First-principles data

[MACE-MPA-0 (machine-learned potential)] zinc orthogermanate (Zn2GeO4) [No. 65] (remark: without LO-TO splitting): top optical phonon = 671 cm-1; vs experiment: Zn2GeO4 (R-3): highest zone-centre phonon = 802 cm⁻¹ (micro-Raman)
[MACE-MPA-0 (machine-learned potential)] Rh3PtGa2 [No. 10], +3% (001) biaxial strain, out-of-plane dimension fixed: lowest optical phonon at the zone centre (negative if imaginary) = 31.44 cm⁻¹
[HSE06] tin(IV) oxide (SnO2) [No. 61], +0.5% equibiaxial strain in (001): computed smallest direct gap = 2.510 eV, energy relative to the unstrained cell = 0.330 meV/atom, mean in-plane stress, positive in tension = 0.926 GPa; vs experiment: SnO2 (P42/mnm): band gap = 3.6 eV (n-type)
[PET-OMAD-S+D3(BJ) (machine-learned potential)] LiZnAsO4 [I-4]: bulk modulus = 59 GPa
[r2SCAN] K4InI3Br2 [C2/m], +1% uniaxial strain along [010]: lattice constant a = 15.38 Å, lattice constant b = 6.973 Å, lattice constant c = 10.89 Å, density = 3.257 g/cm³, mean distance to the nearest neighbour = 3.362 Å, shortest distance from In to its first shell of neighbours = 3.450 Å
[PBEsol] ordered AgAlS0.5Se1.5 [No. 5], under uniaxial strain of +3.6% in the [100] direction, other dimensions fixed: computed band gap = 1.10 eV
[MACE-MPA-0 (machine-learned potential)] ordered BeZn0.5Cd0.5Se2 [No. 7]: volume = 21.7 Å³/atom
[r2SCAN] CuYS2 [No. 62]: energy of formation = -1.57 eV/atom